Calculated properties

CaIrRuSn2 (#119)
functional: r²SCAN
volume: 21.8 Å³ per atom

AgNi2AlO4 (I-42m)
functional: PET-OMat-S (machine-learned potential)
volume: 12.3 Å³ per atom

CuCrO2 (copper(I) chromite) (#63), pressurized to 1.5 GPa
functional: r²SCAN
volume: 10.7 Å³ per atom
observed: CuCrO2 (R-3m) at ambient pressure: volume 10.91 Å³/atom (diffraction)

BHfRh2Ru (#123)
functional: MACE-MPA-0 (machine-learned potential)
volume: 13.9 Å³ per atom

Ba2BiCd6Sb (#38)
functional: r²SCAN
volume: 29.8 Å³ per atom

AgTi (#51), (010) in-plane biaxial strain of +1.2%
functional: HSE
volume: 17.6 Å³ per atom
observed: unstrained AgTi (P4/mmm): volume 17.17 Å³/atom (diffraction)

AgAuAl2S4 (I-4)
functional: DFT-LDA
volume: 20.1 Å³ per atom

Al7Cu (#12)
functional: AM05
volume: 15.4 Å³ per atom

hexagonal GePd2
functional: DFT-LDA
volume: 14.4 Å³ per atom

TaNbP2O10 (Amm2)
functional: HISS
volume: 13.3 Å³ per atom

HfMoRhZr (#99)
functional: optB86b-vdW
volume: 17.7 Å³ per atom

CaZn2P2 (P-3m1)
functional: DFT-LDA
volume: 17.9 Å³ per atom
observed: volume 19.31 Å³/atom (diffraction)